DFT (r2SCAN) predicts that cubic Cd₇Ag (Fm-3m) has a density of 8.908 g/cm³, a mean distance to the nearest neighbour of 3.089 Å, a lattice constant a of 8.738 Å, a mean distance from Cd to its 12 nearest neighbours of 3.089 Å and a mean distance from Ag to its 12 nearest neighbours of 3.089 Å.
PBE+D4 gives the (11-20) surface of NaAuTe (P63/mmc) (4.7 Å film) (remark: doubtful: it includes the strain energy of another functional's geometry) a surface energy of 0.38 J/m².
DFT (PBEsol) predicts that V_{S} (q = 0) in a sheet of TaS₂ (periodic cell with 36 atoms) has a work function of 5.72 eV.
DFT (PBEsol) gives a neutral Pt-on-Cu antisite (next to 8 Al and 2 Ru) in RuPtCu2Al8 (C222) (36-atom cell) a mean outward shift of the defect site's first shell of neighbours of 0.024 Å and a largest shift of a host atom of 0.111 Å.
PET-OMat-S (machine-learned potential) predicts that monoclinic ordered Ga₀.₆Al₀.₄P₀.₂Sb₀.₆As₀.₂ (Cm) has a bulk modulus of 54 GPa.
rev-vdW-DF2 predicts that the marcasite-type RuTe₂ (100) surface (8.0 Å thick film) has a work function of 4.12 eV.
DFT (r2SCAN) gives the (100) surface of Sr2GaTaO6 (I4/m) (5.5 Å film) a mean distance to the nearest neighbour of 1.984 Å, a distance between the film's outermost nuclei of 4.946 Å and a shortest distance between two atoms of 1.800 Å.
PBE+D3 predicts that the tetragonal AuCuAl₄ (100) surface (I422) (6.2 Å thick film) has a density of states within about 0.2 eV of the Fermi level of 0.474 states/eV per atom.
DFT (PBEsol) predicts that the (001) surface of Mn2CoO3 (Immm) (17.8 Å film) has a calculated band gap of 0.00 eV.
rVV10 predicts that a sheet of MoSSe (P3m1) (1 layer) (remark: doubtful) has an ionization potential of 5.39 eV.
r2SCAN+D3(BJ) predicts that a 2D sheet of monoclinic ordered Sn₀.₅Ge₀.₅Bi₂Se₄ (Cm) (2L) (remark: doubtful: the k-mesh, or the interpolation on it, may be too coarse) has a work function of 5.76 eV.
r2SCAN+D4 gives trigonal CdZn₅Se₆ (P3m1) a calculated band gap of 1.50 eV. Measurements on CdZn5Se6 (alloy, F-43m) find a band gap of 2.43 eV (295 K, free-exciton photoluminescence).
DFT (PBEsol) predicts that orthorhombic NbW₂Mo (Pmmm) has a lattice constant a of 3.172 Å, a lattice constant b of 4.473 Å and a lattice constant c of 4.503 Å.
r2SCAN+D4 gives rhombohedral ordered InP₀.₆Sb₀.₄ (R3m) a volume of 29.0 Å³ per atom.
TPSS gives Nᵢ (q = 0) in orthorhombic IrPtGeSi (Pmc2₁) (32-atom supercell, referenced to the pure elements) (remark: doubtful: it includes the strain energy of another functional's geometry) a defect formation energy of 2.76 eV.
DFT (PBEsol) predicts that V_{B} (q = 0) in tetragonal AlBP₂ (P-4m2) (periodic cell with 32 atoms) has a mean outward shift of the defect site's first shell of neighbours of 0.012 Å and a largest shift of a host atom of 0.144 Å.